1. Sc2PCl2I, two-dimensional structure, ε_biax = +1.5% in plane: PET-OMat-S (machine-learned potential) energy relative to the unstrained structure 2.351 meV per atom, average in-plane stress (tensile positive) 1.050 N/m
2. Cd2HgF6 (space group P-3m1), +1.5% biaxial strain in the (0001) plane: GLLB-SC calculated lowest direct bandgap 4.584 eV
3. monoclinic YPbCo3O7 (space group Cm): DFT (r2SCAN) maximum local spin moment 2.860 μB
4. rhombohedral ordered AlAs0.5Sb0.5 (space group R3m), (0001) in-plane biaxial strain of +1%, no out-of-plane cell relaxation: HSE06@PBE calculated bandgap 1.0 eV
5. tetragonal AlNbO4 (space group P-4m2), pressurized to 4 GPa: DFT (PBE) cell length a 3.384 Å, c 5.145 Å, ρ 5.182 g/cm³, mean nearest-neighbour (NN) spacing 1.903 Å, shortest center-to-vertex distance in the Al coordination polyhedron 1.902 Å, longest Al–X distance (X = first-shell neighbor) 1.902 Å
6. orthorhombic ScVSiGe (space group Pmc2_1), -1.6% isotropic strain within the (100) plane: DFT (PBEsol) calculated bandgap 0.0 eV
7. WMo3S8 (space group P-6m2): GFN1-xTB (tight binding) (remark: doubtful: it relaxed to a cell whose proportions differ from the given one's by over 8%) electron band mass 0.90 m_0
8. CdGeSe2 (space group P-6m2): rVV10 V/N 32 A^3/atom
9. trigonal La2O3 (space group P-3m1), +2.4% isotropic strain within the (10-10) plane: PET-MAD-S 1.6 (machine-learned potential) frequency of the lowest Γ-point optical mode (negative values denote imaginary frequencies) 89.71 cm-1
10. orthorhombic RuNiGe2 (space group Pmn2_1): r2SCAN+rVV10 (remark: doubtful: it includes the strain energy of another functional's geometry) formation energy from the elements -0.3 eV per atom
11. tetragonal Ti3TaNb4Ru8 (space group P4mm), (100) in-plane biaxial strain of +1%, no out-of-plane cell relaxation: DFT (r2SCAN) density of states within about 0.4 eV of the Fermi energy 0.716 states/eV per atom, mean in-plane normal stress in the tension-positive convention 5.405 GPa
12. orthorhombic Ru2Rh (space group Cmcm), -3% isotropic strain within the (100) plane: DFT (PBEsol) calculated bandgap 0.0 eV
13. monoclinic ordered Sn0.5Si0.5O2 (space group P2), +2% isotropic strain within the (001) plane: GLLB-SC calculated lowest direct bandgap 5.645 eV
14. trigonal ordered ZnSe0.5Te0.5 (space group P3m1): PBEsol+D3 V/N 24 A^3/atom
15. trigonal Zn3In2S6 (space group P3m1), +1.2% isotropic strain within the (0001) plane: PBE+D3 energy relative to the unstrained structure 2.227 meV per atom, mean in-plane normal stress in the tension-positive convention 1.371 GPa
16. trigonal Ta3Co2NiSi3 (space group P3m1): PET-OMat-S (machine-learned potential) compression modulus 175 GPa
17. Ag (space group Fm-3m): EAM (force field) longitudinal sound velocity v_l (polycrystalline) 3.707 km/s, S-wave velocity of the polycrystalline material 1.688 km/s, θ_D from elastic constants 220.0 K [measured: longitudinal speed of sound 3.7 km/s, transverse speed of sound 1.59 km/s (polycrystal, 293 K), Debye temperature 225 K (compiled low-temperature limit)]
18. orthorhombic TaNb2N3 (space group Pmn2_1), -1.6% isotropic strain within the (001) plane: PET-OMAD-S (machine-learned potential) V/N 10 A^3/atom
19. Ga3B2As5 (space group R3m): DFT (PBEsol) formation energy from the elements 0.0 eV per atom
20. orthorhombic Sr2AlMnO5F (space group Pmmm): MACE-MPA-0 (machine-learned potential) (remark: not the ground state) Hill-averaged shear modulus G_H 95.99 GPa, modulus of elasticity (Hill average) 231.9 GPa, Hill-averaged Poisson ratio 0.208, longitudinal sound velocity v_l (polycrystalline) 7.124 km/s, S-wave velocity of the polycrystalline material 4.326 km/s, θ_D from elastic constants 629.9 K
21. trigonal SnPtSe4 (space group P-3m1): rVV10 cell length a 3.883 Å, c 11.13 Å, ρ 7.195 g/cm³, mean nearest-neighbour (NN) spacing 2.679 Å, shortest center-to-vertex distance in the Pt coordination polyhedron 2.585 Å, longest Pt–X distance (X = first-shell neighbor) 2.585 Å
22. trigonal CaMn2As2 (space group P-3m1), (0001) in-plane biaxial strain of +2%, no out-of-plane cell relaxation: DFT (PBEsol) (remark: doubtful) density of states within about 0.2 eV of the Fermi energy 0.209 states/eV per atom
23. monoclinic MnFeAs2O6 (space group Cm): DFT (PBE) density of states within about 0.2 eV of the Fermi energy 0.318 states/eV per atom, spin polarization near E_F -53.09 %, maximum local spin moment 3.848 μB
24. tetragonal ordered ZnS0.5Se0.5 (space group P-4m2), +3% isotropic strain within the (100) plane: DFT (PBEsol) calculated lowest direct bandgap 1.174 eV